Computed values

Crystal, Symmetry, System, measured, Method, Remark, Result
CaUO4, "R-3m, No. 166", -, -, r2SCAN meta-GGA, -, calculated widest gap in the density of states around EF 2.514 eV; calculated energy of the lowest unoccupied state relative to the highest occupied state 2.514 eV
NbLaNaKO5, "P4/nmm, No. 129", "Sn_Nb, 1/4 substitution", -, CAM-B3LYP, -, calculated widest gap in the density of states around EF 4.529 eV; calculated energy of the lowest unoccupied state relative to the highest occupied state 3.326 eV; M_tot per cell 1 μB; maximum local spin moment 0.247 μB
HfCa6S8, "Fm-3m, No. 225", -, -, DFT-LDA, -, calculated widest gap in the density of states around EF 2.100 eV; calculated energy of the lowest unoccupied state relative to the highest occupied state 2.100 eV
Ga4Se3S, "Pmc2_1, No. 26", -, -, r2SCAN+rVV10, -, calculated widest gap in the density of states around EF 1.501 eV; calculated energy of the lowest unoccupied state relative to the highest occupied state 1.501 eV
Al3In5P3As5, "Pm, No. 6", "V_As^{0} (site 4 of 5), periodic cell with 32 atoms", -, HSE06 hybrid DFT, "doubtful: the run may have ended in a false, metastable or unconverged electronic or spin state", calculated widest gap in the density of states around EF 0.480 eV; calculated energy of the lowest unoccupied state relative to the highest occupied state 0.000 eV; M_tot per cell 0.250 μB; maximum local spin moment 0.026 μB
SnPb5Te6, "P2/m, No. 10", "Se_Te (site 2 of 4), 1/12 substitution", -, GGA-PBEsol, -, calculated widest gap in the density of states around EF 0.297 eV; calculated energy of the lowest unoccupied state relative to the highest occupied state 0.297 eV
Cd7ZnSe5Te3, P3m1, -, -, HSE06 hybrid DFT, -, calculated widest gap in the density of states around EF 0.918 eV; calculated energy of the lowest unoccupied state relative to the highest occupied state 0.918 eV
Sc4H11F, "Cm, No. 8", "O_i^{0}, periodic cell with 32 atoms", -, HSE06 hybrid DFT, -, calculated widest gap in the density of states around EF 1.060 eV; calculated energy of the lowest unoccupied state relative to the highest occupied state 1.060 eV
thortveitite (scandium pyrosilicate), "C2/m, No. 12", "Gd_Sc, 1/8 substitution", -, PBEsol+SOC, -, calculated widest gap in the density of states around EF 3.469 eV; calculated energy of the lowest unoccupied state relative to the highest occupied state 3.469 eV
LN-type zinc metatitanate, -, "Ca_Zn, 1/8 substitution", undoped ZnTiO3 (R-3): band gap = 3.06 eV, HSE06 hybrid DFT, -, calculated widest gap in the density of states around EF 4.477 eV; calculated energy of the lowest unoccupied state relative to the highest occupied state 4.477 eV
chalcopyrite magnesium silicon arsenide, -, -, optical gap = 1.83 eV (at an unstated temperature), HSEsol, -, calculated widest gap in the density of states around EF 1.743 eV; calculated energy of the lowest unoccupied state relative to the highest occupied state 1.743 eV
Zn4Mg3O7, "Imm2, No. 44", "Ca_Mg (site 2 of 2), 1/6 substitution", -, HSE06 hybrid DFT, -, calculated widest gap in the density of states around EF 3.361 eV; calculated energy of the lowest unoccupied state relative to the highest occupied state 3.361 eV
Na3ScF6, P21/c, -, -, HSE06 hybrid DFT, -, calculated widest gap in the density of states around EF 9.146 eV; calculated energy of the lowest unoccupied state relative to the highest occupied state 9.146 eV
β-tellurium(VI) oxide, -, -, "band gap = 3.25 eV (VF3-type rhombohedral (phase I, beta-TeO3), powder)", r2SCAN0, -, calculated widest gap in the density of states around EF 4.390 eV; calculated energy of the lowest unoccupied state relative to the highest occupied state 4.390 eV
Ta2Ba3O8, "R-3m, No. 166", -, -, HSE06 hybrid DFT, -, calculated widest gap in the density of states around EF 6.063 eV; calculated energy of the lowest unoccupied state relative to the highest occupied state 6.063 eV
GaZn2NO2, "Cmc2_1, No. 36", "Ge_Ga, 1/6 substitution", -, r2SCAN meta-GGA, -, calculated widest gap in the density of states around EF 1.483 eV; calculated energy of the lowest unoccupied state relative to the highest occupied state 0.000 eV
Ba3SiO5, P-43m, -, -, DD-r2SCANH, -, calculated widest gap in the density of states around EF 5.741 eV; calculated energy of the lowest unoccupied state relative to the highest occupied state 5.741 eV
Na2TlAs, P21/m, -, -, evGW@r2SCAN, -, calculated widest gap in the density of states around EF 0.438 eV; calculated energy of the lowest unoccupied state relative to the highest occupied state 0.438 eV
tungsten(IV) chloride, "C2/m, No. 12", "Te_Cl (site 1 of 3), 1/24 substitution", -, PBE0-1/3, doubtful, calculated widest gap in the density of states around EF 2.202 eV
VNbO5, "Pnma, No. 62", "P_O (site 4 of 4), 1/20 substitution", -, PBEsol+U, -, calculated widest gap in the density of states around EF 0.539 eV; calculated energy of the lowest unoccupied state relative to the highest occupied state 0.539 eV
TaLi3SSe3, "R3m, No. 160", "As_Se, 1/12 substitution", -, GGA-PBEsol, -, calculated widest gap in the density of states around EF 1.833 eV; calculated energy of the lowest unoccupied state relative to the highest occupied state 0.252 eV
Mg8SiGe3, "Pm-3m, No. 221", -, -, HSE06 hybrid DFT, -, calculated widest gap in the density of states around EF 0.486 eV; calculated energy of the lowest unoccupied state relative to the highest occupied state 0.486 eV
SnGe3Si, "Cm, No. 8", "Ga_Ge (site 4 of 6), 1/18 substitution", -, DFT-LDA, -, calculated widest gap in the density of states around EF 0.220 eV; calculated energy of the lowest unoccupied state relative to the highest occupied state 0.000 eV
CdAuCsSe2, "C2/m, No. 12", "V_Au^{0}, periodic cell with 30 atoms", -, HSE06 hybrid DFT, -, calculated widest gap in the density of states around EF 2.510 eV; calculated energy of the lowest unoccupied state relative to the highest occupied state 0.000 eV; maximum local spin moment 0.257 μB
MgC2, P42/mnm, "Cu substituting for Mg, 1 in 16", -, HSE06 hybrid DFT, -, calculated widest gap in the density of states around EF 2.683 eV; calculated energy of the lowest unoccupied state relative to the highest occupied state 2.683 eV; M_tot per cell 1 μB; maximum local spin moment 0.626 μB
Na2AgSbBr6, R3, "Te substituting for Br (site 1 of 2), 1 in 24", -, DD-RSH-CAM, -, calculated widest gap in the density of states around EF 1.647 eV; M_tot per cell 1 μB; maximum local spin moment 0.582 μB
Zn2NI, "Pnma, No. 62", -, -, r2SCAN meta-GGA, -, calculated widest gap in the density of states around EF 2.306 eV; calculated energy of the lowest unoccupied state relative to the highest occupied state 2.306 eV
Ta2ScLuO8, "P2, No. 3", "Mo_Ta (site 2 of 2), 1/4 substitution", -, HSE06 hybrid DFT, doubtful, calculated widest gap in the density of states around EF 2.168 eV
PdBaI4O12, "P1, No. 1", "Sn_I (site 3 of 4), 25% Sn-doped", undoped PdBaI4O12 (P1): band gap = 1.97 eV (UV-vis diffuse reflectance), HSE06 hybrid DFT, doubtful, calculated widest gap in the density of states around EF 1.633 eV
MoNiF6, "R-3, No. 148", -, -, r2SCANh, doubtful, calculated widest gap in the density of states around EF 1.705 eV
GaRbPH, "P3m1, No. 156", -, -, DD-RSH-CAM, -, calculated widest gap in the density of states around EF 2.937 eV; calculated energy of the lowest unoccupied state relative to the highest occupied state 2.937 eV
GaHg2CuSe4, "I-42m, No. 121", "Na_Hg, 1/8 substitution", -, HSE06 hybrid DFT, -, calculated widest gap in the density of states around EF 0.634 eV; calculated energy of the lowest unoccupied state relative to the highest occupied state 0.000 eV